First-principles data

Compound, Symmetry, Theory, Result, measured
monoclinic La4Ir2Au5, P2/m, r²SCAN, reflectance (450 nm) 48 %; reflectance (550 nm) 48 %; reflectance (633 nm) 51 %; reflectance (650 nm) 52 %, -
tetragonal NaAg2EuF8, I422, r²SCAN, nearest neighbours (Ag–F) 2.10 Å; nearest neighbours (Eu–F) 2.33 Å; nearest neighbours (Na–F) 2.42 Å, -
RbBe2RhF8, R-3m, r²SCAN, hole mass (in the ab plane) 6.7 m_e, -
Zr3Cu4Si2, P-62m, r²SCAN, plasma frequency 2.13 eV; rms Fermi velocity 2.57 ×10⁵ m/s; resistivity times mean free path 31.1 ×10⁻¹⁶ Ω m²; lowest plasma frequency 2.04 eV; highest plasma frequency 2.30 eV; resistivity times mean free path along best axis 29.5 ×10⁻¹⁶ Ω m², -
hexagonal La3AuSnS7, P63, r²SCAN, "electrons per atom (filled shells, La 5d) 1.7; electrons per atom (filled shells, La 4f) 0.2; band centre from the valence band top (filled shells, La 4f) -1.45 eV; electrons per atom (filled shells, Au 5d) 9.6; band centre from the valence band top (filled shells, Au 5d) -3.39 eV; electrons per atom (filled shells, Sn 5s) 1.2", -
NbVPt2, P4/mmm, r²SCAN, states at the Fermi level 0.54 per eV per atom, -
orthorhombic CsSrMoF6, Imma, r2SCAN+U, nearest neighbours (Mo–F) 2.05 Å; nearest neighbours (Sr–F) 2.37 Å; nearest neighbours (Cs–F) 3.09 Å, -
monoclinic AlSBr, C2/m, r2SCAN+rVV10 shifted to the HSE06 gap, onset of direct absorption at 1 per μm 5.00 eV; theoretical onset above band gap 0.72 eV; onset of direct absorption at 10 per μm 5.76 eV; direct absorption at 589 nm 0.00 per μm; efficiency of an ideal solar cell 0.5 μm thick by direct absorption 0.0 %, -
triclinic PtS6Cl2, P-1, r2SCAN+rVV10 shifted to the HSE06 gap, theoretical onset above band gap 0.42 eV; onset of direct absorption at 10 per μm 3.59 eV; direct absorption at 589 nm 0.00 per μm; efficiency of an ideal solar cell 0.5 μm thick by direct absorption 4.7 %, -
KTl2PuF6, P-1, r2SCAN+U, magnetic moment 0.50 μB per atom, -
orthorhombic YW4O12, Fmmm, r2SCAN+U, field gradient Vzz (Y) -2.43 ×10²¹ V/m²; field gradient's asymmetry (Y) 0.27, -
4H-NbSe2, P-6m2, r2SCAN+rVV10, permittivity at 633 nm (ε1) 11; permittivity at 633 nm (ε2) 5.7, -
trigonal PdCrIrO6, P-31c, r²SCAN, quadrupole coupling size (O) 5.75 MHz; highest NQR line (O) 1.54 MHz, -
Y2Pt9Ga, P4/mmm, r²SCAN, states at Fermi level with spin-orbit coupling 0.74 per eV per atom, -
ScNiZn11, C2/m, r²SCAN, interband ε2 (3 eV) 22; interband ε2 (5 eV) 6.3, -
orthorhombic Mg5NiPt6, Immm, r²SCAN, shear modulus 65.7 GPa; Young's modulus 172 GPa; Poisson ratio 0.31; density 12.5 g/cm³; hydrostatic bulk modulus 149 GPa; universal anisotropy index 1.2, -
conichalcite (calcium copper arsenate hydroxide), -, r2SCAN+U, "electrons per atom (filled shells, Cu 3d) 9.2; band centre from the valence band top (filled shells, Cu 3d) -3.18 eV; electrons per atom (filled shells, H 1s) 0.3; band centre from the valence band top (filled shells, H 1s) -6.55 eV; electrons per atom (filled shells, As 4s) 0.5; band centre from the valence band top (filled shells, As 4s) -8.72 eV", -
orthorhombic Sr2NiSn3, Fmmm, r²SCAN, plasma frequency 2.94 eV; rms Fermi velocity 4.49 ×10⁵ m/s; resistivity times mean free path 27.0 ×10⁻¹⁶ Ω m²; lowest plasma frequency 2.04 eV; highest plasma frequency 3.43 eV; resistivity times mean free path along best axis 20.5 ×10⁻¹⁶ Ω m², -
tetragonal NaH4F5, I41/a, r2SCAN shifted to the HSE06 gap, refractive index at long wavelengths 1.29; electronic permittivity 1.67; refractive index at 589 nm 1.30; birefringence at long wavelengths 0.014; birefringence at 589 nm 0.014; Abbe number 130, -
hexagonal Zr5FeSb3, P63/mcm, r²SCAN, mean Bader basin volume (Zr) 16.4 Å³; mean Bader basin volume (Fe) 18.4 Å³; mean Bader basin volume (Sb) 29.2 Å³, -
rhombohedral BaRh2IrGa4, R-3m, r²SCAN, unscreened plasma energy of free electrons 3.96 eV; least unscreened plasma energy over polarisations 1.49 eV; lowest plasmon 12.70 eV; sunlight absorbed by an opaque piece 47 %; daylight through a 10 nm film 31 %; width of hyperbolic range 0.00 eV, -
Zr2Ir2Al, Immm, r²SCAN, "electrons per atom (filled shells, Zr 4d) 2.9; band centre from the Fermi level (filled shells, Zr 4d) -2.60 eV; electrons per atom (filled shells, Ir 5d) 8.0; band centre from the Fermi level (filled shells, Ir 5d) -3.27 eV; electrons per atom (filled shells, Al 3p) 2.3; band centre from the Fermi level (filled shells, Al 3p) -3.54 eV", -
barite (barium sulphate), -, GW (G₀W₀@r2SCAN), theoretical least direct gap 9.62 eV; quasiparticle weight at valence top 0.81; quasiparticle weight at conduction bottom 0.87; theoretical band gap with spin-orbit coupling 9.59 eV; theoretical least direct gap with spin-orbit coupling 9.62 eV, -
trigonal Ba3Bi2WO9, P-3c1, r²SCAN, "electrons per atom (filled shells, Ba 5p) 5.9; band centre from the valence band top (filled shells, Ba 5p) -12.13 eV; electrons per atom (filled shells, Bi 6s) 1.7; band centre from the valence band top (filled shells, Bi 6s) -8.64 eV; electrons per atom (filled shells, Bi 6p) 1.3; band centre from the valence band top (filled shells, Bi 6p) -4.56 eV", -
rhombohedral triiron aluminide, R-3m, r²SCAN, states at the Fermi level 0.45 per eV per atom, -
Mo, Im-3m, r²SCAN, plasma frequency 8.65 eV; rms Fermi velocity 9.04 ×10⁵ m/s; resistivity times mean free path 6.22 ×10⁻¹⁶ Ω m², "plasma energy 7.5 eV; Mo (Im-3m): product of resistivity and mean free path 7.7 10⁻¹⁶ Ω m² (film, 295 K, by Fuchs' model, Fuchs-Sondheimer fit of resistivity against thickness)"
monoclinic CdIrCl6, C2, r2SCAN+rVV10, states at the Fermi level per eV per atom of its element (Cd 4d) 0.017; states at the Fermi level per eV per atom of its element (Ir 5d) 2.40; states at the Fermi level per eV per atom of its element (Cl 3p) 0.33, -
RbVOF3, Pbam, r2SCAN+U, electron density of states mass 22 m_e; effective density of conduction states at 300 K 2.5e+21 per cm³; distance to the next conduction band of its spin 0.00 eV; hole density of states mass 34 m_e; effective density of valence states at 300 K 5.1e+21 per cm³; distance to the next valence band of its spin 0.00 eV, -
AgC2N3, P3121, HSE06, theoretical least direct gap 4.51 eV; theoretical band gap with spin-orbit coupling 4.32 eV, -
tetragonal tritin tetraoxide, P42/mbc, r2SCAN + spin-orbit coupling, valence spin splitting 0.00 meV; valence spin splitting coefficient α 0.00 eV Å; conduction spin splitting 0.00 meV; conduction spin splitting coefficient α 0.00 eV Å, -
orthorhombic ordered Mg0.5Zn0.5O, Pna21, r²SCAN, elastic constant (C44) 47.0 GPa; elastic constant (C55) 46.5 GPa; elastic constant (C66) 44.8 GPa, -
tetragonal ThTa4O12, I4/mmm, r2SCAN shifted to the HSE06 gap, refractive index at long wavelengths 2.11; electronic permittivity 4.46; refractive index at 589 nm 2.18; birefringence at long wavelengths 0.137; birefringence at 589 nm 0.158; Abbe number 24, -